Simulation summary

r²SCAN run on CaSnF6 (space group #225) finished: theoretical widest gap near the Fermi level = 6.587 eV, theoretical gap between filled and empty levels = 6.587 eV
HSE run on Li2HgSnTe4 (space group #121) finished: theoretical widest gap near the Fermi level = 1.246 eV, theoretical gap between filled and empty levels = 1.246 eV
MS1 run on Na2MnSiSe4 (space group #81) finished: theoretical widest gap near the Fermi level = 2.238 eV, theoretical gap between filled and empty levels = 2.238 eV
HSE run on CdF2 (space group P42/mnm), Zn substituting for Cd, 1 in 8 finished: theoretical widest gap near the Fermi level = 5.029 eV, theoretical gap between filled and empty levels = 5.029 eV [expt.: undoped CdF2 (Fm-3m): band gap 8.0 eV (approximate)]
WC run on α-TeO2 (space group P41212) finished: theoretical widest gap near the Fermi level = 2.411 eV, theoretical gap between filled and empty levels = 2.411 eV [expt.: band gap 3.58 eV (powder, 295 K, diffuse reflectance)]
r2SCAN+D3(BJ)-ATM run on CdHgZn2Se4 (space group #6), Cu on the Hg site (Cu_Hg), 1 in 4 (remark: doubtful: the moment doesn't fit the electron count, so bands are partly filled on this k-mesh) finished: theoretical widest gap near the Fermi level = 0.646 eV, theoretical gap between filled and empty levels = 0.000 eV
GGA-PBEsol run on ordered Hg0.5Mg0.5Te (space group #160) finished: theoretical widest gap near the Fermi level = 0.242 eV, theoretical gap between filled and empty levels = 0.242 eV
r²SCAN run on zinc-blende BeS (space group F-43m) finished: theoretical widest gap near the Fermi level = 3.589 eV, theoretical gap between filled and empty levels = 3.589 eV [expt.: band gap 5.5 eV]
HSE run on CsBiSe2 (space group #166), Sn on the Bi site (Sn_Bi), 1 in 7 finished: theoretical widest gap near the Fermi level = 0.831 eV, theoretical gap between filled and empty levels = 0.616 eV, net spin moment of the cell = 1 μB, largest spin moment on one atom = 0.218 μB
GGA-PBEsol run on Ba3NiO4 (space group #167), C on the Ni site (C_Ni), 1 in 4 (remark: doubtful) finished: theoretical widest gap near the Fermi level = 0.710 eV
HSE run on AgCl (space group #160) finished: theoretical widest gap near the Fermi level = 2.715 eV, theoretical gap between filled and empty levels = 2.715 eV [expt.: AgCl (rock-salt, Fm-3m): band gap 3.2 eV (300 K, indirect)]
r2SCAN+rVV10 run on delafossite YCuO2 (space group R-3m), Bi substituting for Cu, 1 in 13 finished: theoretical widest gap near the Fermi level = 1.220 eV, theoretical gap between filled and empty levels = 0.707 eV [expt.: undoped YCuO2 (phase not stated): optical gap 3.5 eV]
HSE run on Mg2BeCdS4 (space group #160), Mn on the Cd site (Mn_Cd) (site 1 of 2), 1 in 6 finished: theoretical widest gap near the Fermi level = 3.047 eV, theoretical gap between filled and empty levels = 3.047 eV, net spin moment of the cell = 5 μB, largest spin moment on one atom = 4.427 μB
LAK run on wolframite-type MgMoO4 (space group #13) finished: theoretical widest gap near the Fermi level = 2.951 eV, theoretical gap between filled and empty levels = 2.951 eV [expt.: MgMoO4 (C2/m): band gap 4.97 eV (single crystal, optical absorption edge)]
rVV10 run on Ca2CdI6 (space group #162), neutral interstitial Ca (Ca_i), 27-atom cell (remark: doubtful) finished: theoretical widest gap near the Fermi level = 1.796 eV
DD-RSH-CAM run on In2Ga2SnO8 (space group #2), Al on the In site (Al_In), 1 in 4 finished: theoretical widest gap near the Fermi level = 4.748 eV, theoretical gap between filled and empty levels = 4.748 eV